First-principles data

formula & space group & case & method & remark & work function [eV] & observed \\
\hline
VO₂ & - & film with its surfaces parallel to the (100) planes, about 9 Å thick, with S for the outermost O & DFT (PBEsol) & - & 5.89 & - \\
Li2MnCoAs2 & P-4m2 & (001) surface, 18.7 Å film & DFT-LDA & doubtful & 3.16 & - \\
CoNiGeSi & Pmc21 & (010) surface, 17.2 Å film & DFT (PBE) & - & 4.45 & - \\
FeNiB2 & P21/m & (010) surface, 4.5 Å film & DFT (PBEsol) & doubtful & 5.31 & - \\
(100) Ta₂CN surface & Imm2, #44 & 6.0 Å film & r2SCAN+SOC & - & 4.48 & - \\
(110) B2 AuMg surface & Pm3̄m, #221 & 9.2 Å film & DFT (PBEsol) & - & 4.11 & - \\
(100) Pd₂GeSi surface & Pmn2₁, #31 & 3.5 Å film & DFT (PBE) & - & 4.75 & - \\
2H-TaS2 & P63/mmc & sheet, 4 layers & rev-vdW-DF2 & - & 6.19 & TaS2 (P63/mmc): work function = 5.6 eV \\